First-principles data

Al3 Rh1 (Pm-3m, #221) by LDA → compression modulus 155 GPa
KBe2BO3F2 (R32) by GGA-PBEsol → theoretical direct band gap 6.174 eV; vs experiment: optical gap = 9.7 eV (7 K, lowest)
Hf1 Se1 Te1 (P3m1, #156) by rev-vdW-DF2 → formation energy from the elements -1.14 eV atom⁻¹
Al1 Nb1 O6 Pb2 (P4/mmm, #123), +2% biaxial strain in the (100) plane by GGA-PBE → cell volume per atom 12.9 A^3/atom